Simulation summary

According to HSE, wurtz-stannite Li2CdSiS4 has an electronic permittivity of 4.24, a refractive index of 2.06, a birefringence of 0.120, a reflectance below the gap of 0.120 and an electronic polarisability of 20.5 Å³ per formula unit.
At the HSE level, monoclinic Ca2P2S6 (P21/c) shows an electronic permittivity of 4.75, a refractive index of 2.18, a birefringence of 0.027, a reflectance below the gap of 0.138 and an electronic polarisability of 29.4 Å³ per formula unit.
According to HSE, orthorhombic sodium ditungstate (Cmc21) has an electronic permittivity of 4.02, a refractive index of 2.01, a birefringence of 0.221, a reflectance below the gap of 0.112 and an electronic polarisability of 16.5 Å³ per formula unit.
According to r²SCAN, zinc-blende ZnS has an electronic permittivity of 5.43, an ionic permittivity of 3.09, a refractive index of 2.33, a birefringence of 0.000, a reflectance below the gap of 0.160 and an electronic polarisability of 5.57 Å³ per formula unit. In experiments on it, the electronic permittivity is 5.13 (cubic) and the refractive index is 2.37 (zincblende, average index). In experiments on ZnS (wurtzite, P63mc), the size of the birefringence is 0.02.
According to HSE, triclinic Bi4V2O11 (P-1) has an electronic permittivity of 5.22, a refractive index of 2.28, a birefringence of 0.051, a reflectance below the gap of 0.153 and an electronic polarisability of 34.8 Å³ per formula unit. As measured, Bi2VO5.5 (alloy) has a refractive index of 2.42 (visible range, exact wavelength not stated; sol-gel film annealed at 650 C, spectroscopic ellipsometry).
According to r2SCAN+U and HSE06, orthorhombic lithium ferrophosphate (Pnma) has an electronic permittivity of 2.92, an ionic permittivity of 5.30, a refractive index of 1.71, a birefringence of 0.011, a reflectance below the gap of 0.068 and an electronic polarisability of 6.76 Å³ per formula unit. In the lab, it shows a refractive index of 1.7 (triphylite, at 589 nm, greatest principal value) and a size of the birefringence of 0.007 (triphylite, at 589 nm).
According to HSE, LaTaO4 (P2/c) has an electronic permittivity of 4.09, a refractive index of 2.02, a birefringence of 0.109, a reflectance below the gap of 0.114 and an electronic polarisability of 10.0 Å³ per formula unit. As measured, LaTaO4 (monoclinic P21/c) has an electronic permittivity of 4.63 (ceramic, 300 K, infrared reflectivity fit).
According to HSE, monoclinic Ba2V3O8(OH) (P21/m) has an electronic permittivity of 3.66, a refractive index of 1.91, a birefringence of 0.080, a reflectance below the gap of 0.098 and an electronic polarisability of 23.0 Å³ per formula unit.
According to HSE, orthorhombic SrCa3Si2 (Pmc21) has an electronic permittivity of 11.9, a refractive index of 3.46, a birefringence of 0.106, a reflectance below the gap of 0.304 and an electronic polarisability of 32.6 Å³ per formula unit.
According to HSE, rhombohedral Y2SeF4 (R-3m) has an electronic permittivity of 3.97, a refractive index of 1.99, a birefringence of 0.106, a reflectance below the gap of 0.110 and an electronic polarisability of 11.9 Å³ per formula unit.
According to HSE, sidorenkite (sodium manganese carbonophosphate) has an electronic permittivity of 2.43, a refractive index of 1.56, a birefringence of 0.057, a reflectance below the gap of 0.048 and an electronic polarisability of 11.9 Å³ per formula unit. As measured, it has a refractive index of 1.563 (sidorenkite, at 589 nm).
According to r²SCAN, SrSF (Cmce) has an electronic permittivity of 3.62, an ionic permittivity of 4.85, a refractive index of 1.90, a birefringence of 0.280, a reflectance below the gap of 0.097 and an electronic polarisability of 6.71 Å³ per formula unit.